Calculated properties

rev-vdW-DF2 run on orthorhombic iron(II) metasilicate (FeSiO3) (#61) (remark: it relaxed far from the starting structure) finished: Fe spin moment = 3.37 μ_B
r2SCAN run on tetragonal scheelite BiVO4 (I41/a) finished: V/N = 13 Å³ per atom; vs measured: BiVO4 (Pbcn): volume 13.51 Å³/atom (diffraction)
r2SCANh run on Ba2YCu4O8 (Cmmm) finished: total magnetic moment per atom = 0.0 μB per atom
r2SCAN+D3 run on MoPt2-type Pt2V finished: V spin moment = 1.02 μ_B